Crystal	Space group	Case	Functional	Remark	Result	measured
InZr6Hf	P-6m2	Ta_Zr (site 1 of 2), 8.33% Ta	DFT (r2SCAN)	-	lattice constant a 6.356 angstrom; unit cell dimension c 5.134 angstrom; average distance from the impurity site to the 12 nearest atoms 3.151 angstrom; volume change per atom -1.749 %	-
HfGeSi2O8	Cmm2	-	TM	-	theoretical band gap 2.98 eV	-
NbHf2Te2	I4/mmm	ultrathin sheet, 1 layer	DFT (LDA)	doubtful	electronic DOS in a window of about ±0.2 eV centered on the Fermi energy 0.539 states/eV per atom	-
(100) Al4RhY2Ge2 surface	I4/mmm	8.3 Å film	DFT (r2SCAN)	-	average distance from each atom to its closest neighbor 2.640 angstrom; distance between the top and bottom atomic planes of the slab 6.628 angstrom; closest atom–atom distance 2.406 angstrom	-
ZnLi4N2	R-3m	Li_Zn^{0}, 28-atom cell	PBEsol+D3(BJ)	doubtful	total spin moment ms of the cell 0.428 μ_B; highest spin magnetic moment among all atomic sites 0.091 μ_B	-
(110) Zn2SrCs2S4 surface	C2/m	11.8 Å film	DFT (PBEsol)	-	surface energy 0.38 J m⁻²	-
BiSc4As2	P21/m	V_Sc^{0} (8-fold site), 28-atom cell, from the pure elements	DFT (r2SCAN)	-	E_form 2.21 eV	-
PdVTe4	Cm	ultrathin sheet, 2 layers	r2SCAN+D3(BJ)	-	electronic DOS in a window of about ±0.2 eV centered on the Fermi energy 0.371 states/eV per atom; degree of spin polarisation around EF -6.90 %; highest spin magnetic moment among all atomic sites 1.473 μ_B	-
Cd2Zn2Ca3	Immm	-	DFT (r2SCAN)	-	compression modulus 36 GPa	-
CuPd8	-	(110)-oriented film, about 12 Å thick ({100} on the underlying cubic axes), with Au for the outermost Pd	hybrid DFT (HSE06)	-	electron work function 5.12 eV	-
(110) La4Mg3Ge surface	P4/mmm	11.1 Å film	r2SCAN+SOC	-	electron work function 3.17 eV	-
(001) Ti2TaO6 surface	P42/mnm	17.9 Å film	DFT (r2SCAN)	-	average distance from each atom to its closest neighbor 1.919 angstrom; distance between the top and bottom atomic planes of the slab 16.45 angstrom; closest atom–atom distance 1.859 angstrom	-
PtIrZr4	P4/mcc	-	hybrid DFT (HSE06)	-	theoretical band gap 0.00 eV	-
Ce2Li3C4O12F	P63/mmc	-	HISS	-	total magnetic moment per atom 0.09 μB/atom	-
Pt2Co4TaTi	Pmm2	Pt_Ta^{0}, 32-atom cell	DFT (r2SCAN)	doubtful	electronic DOS in a window of about ±0.4 eV centered on the Fermi energy 0.642 states/eV per atom; degree of spin polarisation around EF -70.18 %; total spin moment ms of the cell 15.95 μ_B; highest spin magnetic moment among all atomic sites 1.586 μ_B	-
Ga2BP3	P3m1	V_Ga^{0} (site 4 of 4), 48-atom cell	SCAN	doubtful: the moment doesn't fit the electron count, so bands are partly filled on this k-mesh	total spin moment ms of the cell 1.175 μ_B; highest spin magnetic moment among all atomic sites 0.291 μ_B	-
Ti2W	I4/mmm	neutral W vacancy, 27-atom cell	DFT (PBEsol)	-	electronic DOS in a window of about ±0.4 eV centered on the Fermi energy 1.569 states/eV per atom	-
(10-10) Fe3Sc2Si surface	P63/mmc	12.7 Å film	hybrid DFT (HSE06)	-	total magnetic moment per atom 1.01 μB/atom	-
In3Ga2As5	C2	(100) surface, 4.7 Å film	DFT (r2SCAN)	-	theoretical band gap 0.00 eV	-
cubic perovskite BaNbO3	Pm-3m	Zr substituting for Nb, 14.3% Zr	DFT (r2SCAN)	-	electronic DOS in a window of about ±0.4 eV centered on the Fermi energy 0.239 states/eV per atom	-
InGa3TeSe2S	Pm	-	PET-MAD-S 1.6+D3(BJ) (machine-learned potential)	-	shear modulus (VRH average) 17.91 GPa; Hill-averaged Young's modulus 45.00 GPa; highest zone-center phonon frequency of the computed cell 311.9 cm-1; enthalpy of mixing ΔH_mix from the P2/m end members Ga4TeSe2S and In4TeSe2S 19.41 meV atom⁻¹; isotropic Poisson ratio (VRH) 0.256	-
Mg9Si5	P63/m	Ir_Si (site 1 of 3), 1 in 10	hybrid DFT (HSE06)	-	electronic DOS in a window of about ±0.4 eV centered on the Fermi energy 0.217 states/eV per atom	-
AlCuAg	P21/m	-	optPBE-vdW	doubtful: it includes the strain energy of another functional's geometry	ΔHf -0.07 eV/atom	-
CoFe2B2	P4/mbm	-	DFT (PBEsol)	-	theoretical band gap 0.00 eV	-
(11-20) InCdPSe surface	R3m	8.4 Å film	DFT (r2SCAN)	-	surface energy 0.52 J m⁻²	-
RhSi2	Cmce	V_Si^{0} (4-fold site), 48-atom cell	HISS	-	electronic DOS in a window of about ±0.4 eV centered on the Fermi energy 0.245 states/eV per atom	-
Ga6NiFe17	C2	-	DFT (r2SCAN)	-	electronic DOS in a window of about ±0.4 eV centered on the Fermi energy 0.592 states/eV per atom; degree of spin polarisation around EF -41.96 %; highest spin magnetic moment among all atomic sites 2.721 μ_B	-
Ir2Rh3Ni2	P-1	-	DFT (LDA)	-	theoretical band gap 0.00 eV	-
Nb7BaO9	P4/mmm	Cd_Nb (site 1 of 3), 1 in 14	DFT (r2SCAN)	-	lattice constant a 4.233 angstrom; unit cell dimension c 12.37 angstrom; average distance from the impurity site to the 4 nearest atoms 2.222 angstrom; volume change per atom 0.896 %	-
(10-10) 211 MAX phase AlTa2C surface	-	13.3 Å film	DFT (PBEsol)	-	electron work function 4.23 eV	-
GdCrO4	I41/amd	-	HSE12s	-	total magnetic moment per atom 1.33 μB/atom	saturation moment per atom 1.312 μB (powder, 4 K, SQUID magnetometry at 9 T)
NiPdCaSrAs4	P1	-	DFT (LDA)	doubtful: it includes the strain energy of another functional's geometry	ΔHf -0.76 eV/atom	-